Task: estimate the r²SCAN result for cubic Laves phase Mn2U.
Answer: cell volume per atom 16 Å^3/atom
Experiment gives it a volume of 15.28 Å³/atom (diffraction).

Task: estimate the Boltzmann equation in r²SCAN, with Hg's mass set to 67 result for Cu3Hg2Ga3Ge4Te16 (space group P-4) (temperature: 300, mass of: Hg, mass: 67.0).
Answer: share of κ_lat due to interband phonon tunnelling at 300 K (r2SCAN, Boltzmann equation, mass substitution on one element) 4.97 %, r2SCAN BTE 4ph share of heat-carrying phonon scattering at T = 300 K with mass substitution on one element 13.0 %, mean free path Λ50 at which the normalized cumulative κ_lat reaches 0.5 (r²SCAN BTE, one element's mass modified, T = 300 K) 73.2 nm, lattice thermal conductivity along the a axis at 300 K from the Boltzmann transport equation in r2SCAN with the atomic mass of one element changed 1.91 W m-1 K-1, b-axis lattice thermal conductivity at 300 K (BTE, r2SCAN) with the atomic mass of one element changed 1.91 W m-1 K-1 and lattice thermal conductivity along the c axis at 300 K (BTE, r2SCAN, one element's mass modified) 2.59 W m-1 K-1

Task: estimate the r²SCAN result for MoInScO6 (space group Pnc2).
Answer: net magnetization 0.0 μB/atom

Q: What does phonons alone in r²SCAN, at 300 K give for NiSmB4 (space group I4/mmm)?
A: The electron mean free path λ at 300 K (r2SCAN) is 7.3 nm.

Task: estimate the r²SCAN+rVV10 result for K2HfTe2Br (space group P-3m1).
Answer: ΔEf -1.3 eV/atom

Q: What does r²SCAN give for Sn3ZrO8 (space group P2/c)?
A: The density is 6.61 g/cm^3, the energy above the lowest-energy combination of other phases is 27 meV atom⁻¹ and the atomization energy per atom is 5.49 eV/atom.

Q: What does r²SCAN give for Sc2LaBaTlSe2S4(10-1) surface (space group P-1)?
A: The E_vac − E_VBM is 4.5 eV.

Task: estimate the r²SCAN result for VTc4Si3 (space group I4/mcm).
Answer: net magnetization 0.0 μB/atom

Task: estimate the r²SCAN result for Zn2CdGe3As2P4 (space group I-42d).
Answer: cell volume per atom 22 Å^3/atom

Task: estimate the r²SCAN result for Bi4AlGaCs4(210) surface (space group Pnma).
Answer: surface energy γ 0.2 J/m²

Q: What does r²SCAN give for Ru3ZrSc2 (space group Cmmm)?
A: The density is 8.05 g/cm^3, the energy above the lowest-energy combination of other phases is 2 meV atom⁻¹ and the DOS at EF is 0.51 per eV per atom.

Q: What does r²SCAN give for RaAu2SiS4 (space group I222)?
A: The ΔEf is -1.0 eV/atom.

Task: estimate the r²SCAN result for Nb2Ta2CaNa2O8 (space group Amm2).
Answer: ΔEf -2.6 eV/atom

Q: What does HSE06 give for NbBa3O6 (space group P1)?
A: The computed direct band gap is 2.41 eV and the bandgap calculated with spin–orbit coupling (SOC) is 2.38 eV.

Task: estimate the r²SCAN+rVV10 result for zinc-blende aluminium phosphide (space group F-43m) (temperature: 300).
Answer: lattice thermal conductivity along [001] at 300 K obtained by solving the BTE with r2SCAN force constants 105.71 W m-1 K-1
In experiments on it, the thermal conductivity is 92 W/(m K) (sphalerite, 300 K).

Q: What does r²SCAN, from the optical spectrum give for BiSnPt2CaLi3 (space group P-4m2)?
A: The intraband plasma frequency is 4.29 eV.

Q: What does r²SCAN give for BeGeP2 (space group I-42d) (temperature: 300)?
A: The max. principal κL (300 K, BTE, r2SCAN) is 69.93 W m-1 K-1, the Tr(κL)/3 of the isotopically pure material at 300 K (BTE, r2SCAN functional) is 80.88 W m-1 K-1, the four-phonon scattering rate of heat-carrying phonons normalized to their total rate at 300 K (Boltzmann equation, r2SCAN functional) is 5.3 %, the thermal-conductivity-weighted median phonon mean free path at 300 K from r2SCAN BTE calculations is 521.8 nm, the κL along a at 300 K (BTE, r2SCAN) is 66.60 W m-1 K-1 and the lattice thermal cond. κ_latt ∥ b (T = 300 K, r2SCAN, Boltzmann eq.) is 66.60 W m-1 K-1.

Q: What does r²SCAN give for InScSrO4 (space group Pmc2_1)?
A: The ΔEf is -2.9 eV/atom.

Q: What does r²SCAN give for the (101) surface of BaSrHgSn (space group P4/nmm)?
A: The E_vac − E_VBM is 2.7 eV.

Task: estimate the r²SCAN+rVV10 result for SnGeS2 (space group P2_1).
Answer: incompressibility 29 GPa

Q: What does r²SCAN give for Ga4Ni3Ge4 (space group P-43m)?
A: The cell volume per atom is 16 Å^3/atom.

Task: estimate the r²SCAN result for BaSr3Cu2O6 (space group Pmm2).
Answer: density 5.69 g/cm^3, energy above the lowest-energy combination of other phases 20 meV atom⁻¹ and atomization energy per atom 4.95 eV/atom

Task: estimate the r²SCAN+U result for USr2LiO4N (space group Cmme).
Answer: incompressibility 94 GPa

Q: What does r²SCAN+U give for NiTa2O6 (space group P321)?
A: The lowest Γ-point optical vibrational wavenumber is 37 1/cm.

Task: estimate the r²SCAN result for the (100) surface of SrBi4Ta2O11Te (space group Pmc21).
Answer: E_vac − E_VBM 5.5 eV

Task: estimate the Boltzmann equation in the hybrid HSE06 result for Cu3Ba2O5 (space group Cmmm).
Answer: off-diagonal share of the phonon thermal conductivity at 300 K calculated with HSE06 8.00 % and mean relative phonon linewidth at 300 K (HSE06) 2.7 %

Task: estimate the HSE06 result for lithia (space group Fm-3m).
Answer: computed energy gap 6.6 eV
Measurements on it find a band gap of 8.0 eV (single crystal).

Q: What does r²SCANh give for PbSiO3 (space group Pm-3m)?
A: The computed energy gap is 3.0 eV.

Q: What does r²SCAN+rVV10 give for Bi17Te2 (space group R-3m)?
A: The ΔEf is 0.0 eV/atom.

Task: estimate the r²SCAN result for Al3Ca(10-12) surface (space group P6_3/mmc).
Answer: surface energy γ 0.9 J/m²

Task: estimate the r²SCAN result for the (21-30) surface of BeW3O7 (space group P63).
Answer: surface energy γ 1.9 J/m²

Task: estimate the HSE06 result for BeGeAs2 (space group Pmc21).
Answer: computed direct band gap 1.13 eV and bandgap calculated with spin–orbit coupling (SOC) 0.56 eV